Simulation summary

With DFT-PBEsol, we obtain for PbS3Ti (Pm-3m) a cell volume per atom of 20.8 Å3/atom.
With GFN1-xTB (tight binding), we obtain for TiMoSe2S2 (P-6m2) (remark: doubtful: it relaxed to a cell whose proportions differ from the given one's by over 8%) a cell volume per atom of 18.6 Å3/atom.
With MACE-MPA-0 (machine-learned potential), we obtain for K4O6SbTa (P3) a cell volume per atom of 17.9 Å3/atom.
With DFT (r2SCAN), we obtain for Co2CuNi (Pmm2) an electronic DOS in a window of about ±0.2 eV centered on the Fermi energy of 0.885 states/eV per atom, an average Fermi velocity of 2.998 10⁵ m/s, a spin polarization P close to the Fermi level of -65.69 % and a maximum site-projected spin moment of 1.957 μB.
With DFT-PBEsol, we obtain for SnSi4C2Ge3 (Cm) (+2% uniaxial strain along [001], other dimensions held) an electronic DOS in a window of about ±0.2 eV centered on the Fermi energy of 0.070 states/eV per atom, an energy relative to the unstrained structure of 4.890 meV atom⁻¹ and a uniaxial normal stress (compression negative) of 4.535 GPa.
With PBE+U, we obtain for Ba2O6SnTi (Fm-3m) a calculated band gap E_g of 2.80 eV.
With DFT-PBE, we obtain for ordered GaSb0.5As0.5 (Pmm2) (+2% biaxial strain in the (001) plane) a maximum distance from Ga to its first-shell neighbors of 2.721 Å and an out-of-plane strain normal to (001) of -1.715 %.
With DFT-PBE, we obtain for BaPbTiSnO6 (P4/nmm) (remark: doubtful) an electron effective mass of 0.47 m₀.
Calculations on PdRh (P4/mmm) (-2.4% uniaxial strain along [110]) with DFT-PBEsol yield a cell volume per atom of 13.9 Å3/atom.
Calculations on Ta (Im-3m) with DFT (r2SCAN) yield an electronic DOS in a window of about ±0.2 eV centered on the Fermi energy of 1.275 states/eV per atom and an average Fermi velocity of 6.073 10⁵ m/s.
Calculations on Mg2TiGeO6 (R3) (-0.5% biaxial strain in the (0001) plane) with BLYP yield an electron effective mass of 1.33 m₀.
Calculations on B2 CoFe (Pm-3m) with DFT-PBEsol yield a formation energy per atom of -0.03 eV/atom.
Calculations on Ag2CoMnO4 (I-4m2) with DFT-PBEsol yield a magnetization M of 0.72 Bohr magnetons per atom.
With BLYP, we obtain for C4Hf2NbTa (C2/m) (-1.5% biaxial strain in the (001) plane, other dimensions held) an electronic DOS in a window of about ±0.2 eV centered on the Fermi energy of 0.292 states/eV per atom.
Calculations on GeIr2Ni2Si (P3m1) with PET-OMat-S (machine-learned potential) yield a formation energy per atom of -0.25 eV/atom.
Calculations on rock-salt CdS (Fm-3m) (+3% biaxial strain in the (001) plane) with MACE-MPA-0 (machine-learned potential) yield a cell volume per atom of 21.6 Å3/atom. In the lab, unstrained CdS (F-43m) shows a volume of 24.81 Å³/atom (diffraction).
With DFT (r2SCAN), we obtain for Na (Im-3m) a cell volume per atom of 38.5 Å3/atom. In the lab, it shows a volume of 37.71 Å³/atom (5 K, diffraction).
With SevenNet-l3i5 (machine-learned potential), we obtain for Al2C4Ti3V3 (P3m1) a VRH shear modulus G of 79.86 GPa, a polycrystalline Young's modulus (Hill) of 205.1 GPa, a c11 of 288.3 GPa, a c12 of 109.9 GPa, a c13 of 98.64 GPa and a c33 of 239.5 GPa.
With PW91, we obtain for Ag3AuCu2Sn2 (Pm) a cell volume per atom of 17.9 Å3/atom.
With DFT (r2SCAN), we obtain for W4FeNiB4 (C2/m) an electronic DOS in a window of about ±0.2 eV centered on the Fermi energy of 0.367 states/eV per atom.
Calculations on K2Ca2AsBi (P4mm) (on the lattice of K2Ca2AsSb) with DFT (LDA) yield a c33 of 40.44 GPa, a c44 of 6.70 GPa, a Voigt-Reuss-Hill Poisson ratio ν_VRH of 0.300, a longitudinal wave velocity of the polycrystalline aggregate of 3.263 km/s, an aggregate shear-wave velocity V_S of 1.744 km/s and a Debye characteristic temperature from elastic data of 179.4 K.
Calculations on CdK2O6Se2 (R-3m) with revPBE yield a calculated band gap E_g of 3.95 eV. In experiments on it, the band gap is 4.77 eV (powder, UV-vis diffuse reflectance).
Calculations on HgKSb (P63/mmc) with PBE+D3(BJ) (remark: doubtful: it relaxed to a cell whose proportions differ from the given one's by over 8%) yield a VRH shear modulus G of 19.99 GPa, a polycrystalline Young's modulus (Hill) of 49.02 GPa, a c11 of 94.17 GPa, a c12 of 37.27 GPa, a c13 of 15.97 GPa and a c33 of 21.43 GPa.
With PBE0, we obtain for zinc-blende GaP a calculated minimum direct band gap of 3.421 eV. In experiments on GaP (F-43m), the smallest direct gap is 2.74 eV.
With DFT-PBE, we obtain for NaLiTa2O6 (Amm2) a calculated density of 6.419 g/cm^3, a ⟨d_NN⟩ of 1.985 Å, a length of lattice vector a of 7.902 Å, a b-axis length of 5.581 Å, a c-axis length of 5.724 Å and an average of the 12 shortest interatomic distances from the Na site of 2.836 Å.
Calculations on LaO6Pb2Ta (C2/m) (-1.2% biaxial strain in the (001) plane) with DFT (r2SCAN) yield a maximum distance from Ta to its first-shell neighbors of 2.017 Å and an out-of-plane strain normal to (001) of 1.633 %.
Calculations on a sheet of ordered Cd0.5Zn0.5Cl2 (+1.2% biaxial strain in its plane) with DFT-PBE yield a ⟨d_NN⟩ of 2.538 Å, a geometric thickness (center to center of the outermost atoms) of 2.805 Å, a shortest center-to-vertex distance in the Cl coordination polyhedron of 2.492 Å and a maximum distance from Cl to its first-shell neighbors of 2.673 Å.
Calculations on Cu2S (Pn-3m) with DFT (r2SCAN) yield a cell volume per atom of 19.7 Å3/atom. Experimentally, Cu2S (P43212) has a volume of 15.02 Å³/atom (diffraction).
Calculations on GaInTe3 (R32) with DFT-PBEsol (remark: doubtful) yield an electronic DOS in a window of about ±0.2 eV centered on the Fermi energy of 0.088 states/eV per atom.
Calculations on O4TiV (I-4m2) (at 4 GPa) with DFT-PBE yield a magnetization M of 0.17 Bohr magnetons per atom.
Calculations on zinc-blende Sn0.5Ge0.5 (at 4 GPa) with PET-OMat-S (machine-learned potential) yield a cell volume per atom of 27.9 Å3/atom.
Calculations on In3Al3P5As (Pmm2) with MACE-MPA-0 (machine-learned potential) yield a Debye characteristic temperature from elastic data of 359.2 K.